NiSc [Cmcm, no. 63]
functional: RPA on RPBE's orbitals, for r2SCAN's lowest face
γ_RPA: 1.37 J/m^2

Ir2Ta [Pnma, no. 62]
functional: r2SCAN
volume per atom: 15.3 Å³ per atom

AlRe2Mg [P4mm, no. 99]
functional: PBEsol
compression modulus: 153 GPa

Nb2Hf3Sb3 [P4/nmm, no. 129]
functional: r2SCAN
mass density: 10.44 g/cm^3
energy above the convex hull of competing phases: 36 meV per atom
E_coh per atom: 5.43 eV/atom
DOS at the Fermi level: 0.51 per eV per atom

ordered Mg0.5Zn0.5S [P3m1, no. 156]
functional: HSE06
calculated E_g (direct): 3.27 eV
mass density: 3.28 g/cm^3
energy above the convex hull of competing phases: 96 meV per atom

Bi3Ca2Sr2K3F20 [Cmm2, no. 35]
functional: HSE06
calculated band gap: 6.10 eV

hexagonal Dy2O3
functional: r2SCAN
shear modulus μ: 54 GPa
Young's modulus E: 146 GPa
experimental value: Dy2O3 (Ia-3): Young's modulus = 169.1 GPa (polycrystal, sonic resonance); Dy2O3 (Mn2O3 type, Ia-3): shear modulus = 64.4 GPa (polycrystal, 298 K, resonance)

L12 HfAl3 [Pm-3m], (111) surface
functional: PBEsol
WF: 4.42 eV

CdSc4HfAs6O24 [C2, no. 5], (12-1) facet
functional: r2SCAN
surface energy per unit area: 1.16 J/m^2

V2NiCa2O9 [P-1, no. 2]
functional: r2SCAN+U
remark: the magnetic order is undecided
magnetic moment: 0.07 μB per atom

VNb3 [Fm-3m, no. 225]
functional: r2SCAN+rVV10
calculated band gap: 0.00 eV

Hf2N2Po [Immm, no. 71]
functional: r2SCANh
calculated band gap: 0.93 eV

ReW7CuBa15O40 [Cm, no. 8]
functional: HSE06
magnetic moment: 0.00 μB per atom

Ga2Ba3C12 [P-6m2, no. 187]
functional: r2SCAN+rVV10
volume per atom: 14.7 Å³ per atom

NiFe3Zr2 [R-3m, no. 166], (21-31) facet
functional: r2SCAN
WF: 3.67 eV

VLiK2O4 [C2/m, no. 12]
functional: r2SCAN
shear modulus μ: 15 GPa
Young's modulus E: 41 GPa

DyMoO4Br [P-1]
functional: r2SCAN+rVV10
remark: 4f moments left out
magnetic moment: 0.00 μB per atom

Al2PdIr3RhZr2KSbAs [P3m1, no. 156]
functional: r2SCAN
mass density: 9.07 g/cm^3
E_coh per atom: 5.54 eV/atom
DOS at the Fermi level: 0.175 per eV per atom

InBe2HgCuTe5 [C222_1, no. 20]
functional: HSE06
magnetic moment: 0.00 μB per atom

AlGaZnO4 [Imma, no. 74]
functional: r2SCAN
volume per atom: 9.9 Å³ per atom

ZnAlReO3N [P-4m2], (001) surface
functional: r2SCAN
surface energy per unit area: 1.51 J/m^2

RbCu3Ni4P8O27F [P1, no. 1]
functional: r2SCAN+U
shear modulus μ: 43 GPa
Young's modulus E: 111 GPa

SrCu15ZnGa8Al7Te32 [P1], (10-1) surface
functional: r2SCAN
remark: may be polar
surface energy per unit area: 0.38 J/m^2

cubic PbF2
functional: r2SCAN+rVV10
formation energy: -2.58 eV/atom
experimental value: formation enthalpy = -161.6 kcal/mol, or -2.336 eV/atom (β, 298 K)